Computed values

Compound & Symmetry & Case & Functional & Remark & Result & experimental value \\
\hline
SrCaPb$_{2}$O$_{6}$ & No. 121 & at the lattice parameters of SrCaSn$_{2}$O$_{6}$ & optB88-vdW & - & electron effective mass m* 0.22 m₀ & - \\
VMoC$_{2}$ & No. 123 & - & r²SCAN & - & cell volume per atom 10 Å³/atom & - \\
TiTaMo$_{2}$ & No. 225 & - & GGA-PBE & - & elastic modulus C$_{44}$ 36.19 GPa; intraband plasma frequency ω$_{p}$ (isotropic average) 7.659 eV; ρ × λ (directional average) 5.053 10⁻¹⁶ Ω m²; ν (Hill average) 0.395; polycrystalline longitudinal sound velocity 4.939 km/s; polycrystalline transverse sound velocity 2.061 km/s & - \\
vacancy-ordered double perovskite cesium platinum iodide & - & - & PBE0 & - & theoretical minimum direct energy gap 1.934 eV & optical gap 1.3 eV (powder, UV-vis-NIR with integrating sphere) \\
LiCNS & No. 186 & - & GGA-PBEsol & doubtful & electron effective mass m* 0.87 m₀ & - \\
HfNiSi2 & Pmn21 & - & GGA-PBE & - & average DOS within approximately ±0.2 eV of the Fermi level 0.293 states/eV per atom & - \\
sodium chloride & - & - & PBE+D3 & - & ν (Hill average) 0.236; polycrystalline longitudinal sound velocity 4.574 km/s; polycrystalline transverse sound velocity 2.690 km/s; Debye characteristic temperature from elastic data 312.4 K & Poisson's ratio 0.25 (298 K), longitudinal speed of sound 4.55 km/s (halite, isotropic polycrystal average), transverse speed of sound 2.63 km/s (halite, isotropic polycrystalline average), Debye temperature 281 K (298 K, calorimetric, room temperature fit) \\
tungsten mononitride & No. 186 & - & r²SCAN & - & lattice parameter a 2.899 Å; c-axis lattice parameter 6.421 Å; density 14.06 g/cm³; mean distance to the closest neighbouring atom 1.992 Å & WN (phase not stated): density 15940 kg/m³ \\
ZrAlB$_{4}$ & No. 47 & - & PET-OMat-S (machine-learned potential) & - & formation energy from the elements -0.4 eV/atom & - \\
Na$_{2}$In$_{2}$GeS$_{6}$ & No. 9 & +1.5% uniaxial strain parallel to [100] & PET-OMAD-S (machine-learned potential) & - & strain energy 0.213 meV/atom; uniaxial stress (tension positive) 0.222 GPa & - \\
Fe$_{5}$Ni & No. 164 & - & MACE-MPA-0 (machine-learned potential) & - & formation energy from the elements 0.1 eV/atom & - \\
Sn$_{3}$GeSi$_{2}$N$_{8}$ & No. 6 & +0.8% equibiaxial strain in (010) & SevenNet-0 (machine-learned potential) & - & cell volume per atom 14 Å³/atom & - \\